{"formula": "trigonal Mo₂S₅SeW", "sg": "P3m1", "xc": "r2SCAN+D3(BJ)", "average volume per atom [Å³/atom]": 18}
{"formula": "tetragonal ordered Sr₁.₅Ca₀.₅Ga", "sg": "P4/mmm", "xc": "SevenNet-0 (machine-learned potential)", "average volume per atom [Å³/atom]": 35}
{"formula": "orthorhombic Ir₂MoZn", "sg": "Cmmm", "xc": "MACE-MPA-0 (machine-learned potential)", "average volume per atom [Å³/atom]": 15}
{"formula": "tetragonal ordered AlP₀.₈As₀.₂", "sg": "I4̄", "case": "at 1.5 GPa", "xc": "PET-OMat-S (machine-learned potential)", "average volume per atom [Å³/atom]": 21}
{"formula": "orthorhombic Ag₂Se₃Sn", "sg": "Imm2", "xc": "DFT-PBEsol", "average volume per atom [Å³/atom]": 27}
{"formula": "tetragonal AsMgPt₅", "sg": "P4/mmm", "xc": "MACE-MPA-0 (machine-learned potential)", "average volume per atom [Å³/atom]": 16}
{"formula": "orthorhombic ordered Ga₀.₇₅Al₀.₂₅N", "sg": "Amm2", "xc": "DFT-r2SCAN", "average volume per atom [Å³/atom]": 11}
{"formula": "orthorhombic In₂S", "sg": "Cmcm", "case": "-3% biaxial strain in the (001) plane", "xc": "DFT-PBEsol", "average volume per atom [Å³/atom]": 23}
{"formula": "orthorhombic Mg₂Se₄TeZn₃", "sg": "Imm2", "xc": "DFT-PBEsol", "average volume per atom [Å³/atom]": 25}
{"formula": "monoclinic Al₃AsGaP₂Sb", "sg": "Cm", "xc": "optPBE-vdW", "average volume per atom [Å³/atom]": 24}
{"formula": "Pb2Sn2Se2STe", "sg": "Cm", "case": "+2% biaxial strain in the (001) plane", "xc": "DFT-HSE06", "average volume per atom [Å³/atom]": 30}
{"formula": "CsMg4P2As", "sg": "P4/mmm", "xc": "optB88-vdW", "average volume per atom [Å³/atom]": 26}
{"formula": "Nb4Mo", "sg": "I4/m", "case": "+1% biaxial strain in the (001) plane", "xc": "DFT-HSE06", "average volume per atom [Å³/atom]": 17}
{"formula": "rocksalt BaO", "sg": "Fm3̄m", "case": "+1.2% biaxial strain in the (001) plane", "xc": "DFT-r2SCAN", "average volume per atom [Å³/atom]": 22}
{"formula": "tetragonal Hf₂OTi₂", "sg": "P4/mmm", "case": "+1% uniaxial strain along [110]", "xc": "DFT-PBEsol", "average volume per atom [Å³/atom]": 16}
{"formula": "hexagonal CNb₂Zn", "sg": "P6₃/mmc", "case": "+2% biaxial strain in the (10-10) plane", "xc": "WC", "average volume per atom [Å³/atom]": 15}
{"formula": "cubic ordered Ba₀.₂₅Sr₀.₇₅O", "sg": "Pm3̄m", "xc": "DFT-r2SCAN", "average volume per atom [Å³/atom]": 18}
{"formula": "trigonal Ga₂MnNi₃", "sg": "P3̄m1", "case": "-1.5% biaxial strain in the (0001) plane", "xc": "SevenNet-0 (machine-learned potential)", "average volume per atom [Å³/atom]": 12}
{"formula": "monoclinic Br₂Cs₂I₄Th", "sg": "C2/m", "xc": "DFT-PBEsol", "average volume per atom [Å³/atom]": 44}
{"formula": "rhombohedral La₂S₃", "sg": "R3̄c", "xc": "PET-OMat-S (machine-learned potential)", "average volume per atom [Å³/atom]": 30, "measured": "La2S3 (Pnma): volume 25.78 Å³/atom (diffraction)"}
{"formula": "trigonal Cl₆RbSrTl", "sg": "P312", "xc": "DFT-r2SCAN", "average volume per atom [Å³/atom]": 35}
{"formula": "tetragonal Ge₃Pb", "sg": "I4̄2d", "xc": "DFT-r2SCAN", "average volume per atom [Å³/atom]": 27}
{"formula": "triclinic Al₂CdSeTe₃", "sg": "P1", "xc": "DFT (LDA)", "average volume per atom [Å³/atom]": 29}
{"formula": "monoclinic Cl₄Cs₂InTl", "sg": "P2/m", "xc": "DFT-HSE06", "average volume per atom [Å³/atom]": 39}